formula; symmetry; system; functional; remark; net spin moment [μ_B/atom]; expt.
tetragonal Co2Ni3Ag; P4/mmm; biaxial ε_∥ = +0.75%, (001) plane; MGGAC; -; 1.0; -
monoclinic wolframite-type CuWO4; -; biaxial ε_∥ = +1%, (010) plane; DFT (r2SCAN); not the ground state; 0.2; -
infinite-layer LaNiO2; -; biaxial ε_∥ = -2%, (100) plane; WC; -; 0.0; -
rhombohedral CrRu2Pb; R-3m; -; WC; -; 0.0; -
tetragonal FeMn4; I4/m; pressure: 4 GPa; HISS; -; 0.0; -
ThCr2Si2-type GdIr2Si2; -; biaxial ε_∥ = -1%, (001) plane; HSEsol; -; 0.0; -
tetragonal Y2LuCrO; P4/mmm; pressure: 15 GPa; TASK; -; 0.8; -
tetragonal CaLaPrZn; I4/mmm; -; DFT (PBEsol); -; 0.7; -
EuAg2Zn2; I4/mmm; on the lattice of CaAg2Zn2; DFT (r2SCAN); -; 1.5; -
rhombohedral FrCoF6; R-3; -; DFT (PBEsol); -; 0.2; -
ilmenite-type NiTiO3; -; uniaxial strain ε = -1.5% along [0001]; PBEsol+U; not the ground state; 0.4; unstrained NiTiO3 (R-3): saturation moment per atom 0.446 μB (in a saturating field, 1.5 K, pulsed-field magnetisation)
monoclinic HfMnAu4; C2/m; under +1.5% shear between [010] and [100]; r2SCAN+rVV10; -; 0.7; -
tetragonal Cr5S4; I4/m; -; DFT (r2SCAN); "not the ground state; doubtful"; 1.5; -
tetragonal Cu2SiO4; I-42d; (001)-plane biaxial strain: +1.6%, cell clamped out of plane; hybrid DFT (HSE06); -; 0.3; -
cubic LaFeO3; -; -; BLYP; -; 0.6; LaFeO3 (orthorhombic perovskite, Pnma): saturation moment per atom 0.0088 μB (single crystal, in a saturating field, weak ferromagnetic moment of canted antiferromagnet, bulk)
trigonal Ir2Ni; P-3m1; +2% strain along the [11-20] axis, no transverse cell relaxation; DFT (LDA); -; 0.0; -
MgCdMn4Te6; P3m1; on the lattice of MgCdZn4Te6; MS0; -; 1.7; -
monoclinic CuRuCo4Ni4; P2/m; -; hybrid DFT (HSE06); doubtful: the cell isn't fully relaxed; 1.2; -
tetragonal NiCoS2; P-4m2; -; rVV10; not the ground state; 0.3; -
GdOF; P4/nmm; -; DFT (r2SCAN); -; 2.3; -
triclinic CuV2O6; P-1; uniaxial strain ε = -0.5% along [001]; DFT (PBEsol); -; 0.1; -
tetragonal PtMn; P4/mmm; biaxial ε_∥ = +0.75%, (110) plane; LDA (VWN); -; 0.0; -
orthorhombic NiPd5; Cmmm; -; optB88-vdW; -; 0.3; -
Ta2CrMn2Fe; C2/m; -; DFT (r2SCAN); doubtful; 0.8; -